{"compound": "Ba5MoSi2O12", "space_group": "C2", "method": "r2SCAN", "volume per atom [Å³ per atom]": 18.1}
{"compound": "Na2ZnSnO4", "space_group": "Pc", "method": "PBE", "volume per atom [Å³ per atom]": 15.2}
{"compound": "fergusonite YNbO4", "space_group": "C2/c", "method": "PBE", "volume per atom [Å³ per atom]": 12.6, "experiment": "volume = 12.22 Å³/atom (diffraction)"}
{"compound": "TlCu4Br5", "space_group": "P3m1", "method": "r2SCAN+rVV10", "volume per atom [Å³ per atom]": 24.4}
{"compound": "BaFeON", "space_group": "Cmce", "method": "r2SCAN", "volume per atom [Å³ per atom]": 16.3}
{"compound": "SrLaTaO5", "space_group": "C2", "method": "r2SCAN+rVV10", "volume per atom [Å³ per atom]": 13.6}
{"compound": "NiMnI", "space_group": "P4/nmm", "method": "r2SCAN+rVV10", "volume per atom [Å³ per atom]": 21.0}
{"compound": "akimotoite (MgSiO3)", "space_group": "R-3", "method": "PBE", "volume per atom [Å³ per atom]": 9.1, "experiment": "volume = 8.75 Å³/atom (diffraction)"}
{"compound": "LiCaNiH6", "space_group": "F-43m", "system": "spin-unpolarized", "method": "r2SCAN", "volume per atom [Å³ per atom]": 8.5}
{"compound": "Cu3MnO4", "space_group": "P4_2/mmc", "method": "r2SCAN+U", "volume per atom [Å³ per atom]": 11.3}
{"compound": "Li3Cr3TiO8", "space_group": "R-3m", "method": "r2SCAN", "volume per atom [Å³ per atom]": 9.4}
{"compound": "BeIn2S4", "space_group": "Fd-3m", "method": "PBE", "volume per atom [Å³ per atom]": 20.2}
{"compound": "La2FeGa6", "space_group": "Fm-3m", "method": "r2SCAN", "volume per atom [Å³ per atom]": 20.0}
{"compound": "V2CH", "space_group": "P-3m1", "method": "r2SCAN", "volume per atom [Å³ per atom]": 8.3}
{"compound": "MoIr2B2", "space_group": "P63/mmc", "method": "r2SCAN", "volume per atom [Å³ per atom]": 11.6}
{"compound": "AuCl2", "space_group": "C2/c", "system": "spin-unpolarized", "method": "r2SCAN+D4", "volume per atom [Å³ per atom]": 27.5, "experiment": "AuCl2 (P-1): volume = 25.38 Å³/atom (diffraction)"}
{"compound": "GdNbIr2Sb2", "space_group": "I-42d", "method": "r2SCAN", "volume per atom [Å³ per atom]": 21.6}
{"compound": "Sr2SiO3(CO3)", "space_group": "P2_1", "method": "r2SCAN", "volume per atom [Å³ per atom]": 13.9}
{"compound": "Ge", "space_group": "Fmmm", "method": "PBE", "volume per atom [Å³ per atom]": 19.4, "experiment": "Ge (Fd-3m): volume = 22.64 Å³/atom (298 K, diffraction)"}
{"compound": "NiMnTeO6", "space_group": "P312", "method": "r2SCAN+U", "volume per atom [Å³ per atom]": 10.5}
{"compound": "CrOCl", "space_group": "Pmmn", "method": "r2SCAN+U", "volume per atom [Å³ per atom]": 16.6}
{"compound": "Ra2AcSbO6", "space_group": "R-3", "method": "r2SCAN", "volume per atom [Å³ per atom]": 17.4}
{"compound": "TlBiSe2", "space_group": "R3m", "method": "r2SCAN", "volume per atom [Å³ per atom]": 30.5}
{"compound": "Li5Cu2O4(O2)2", "space_group": "Pm", "method": "PBE", "volume per atom [Å³ per atom]": 10.6}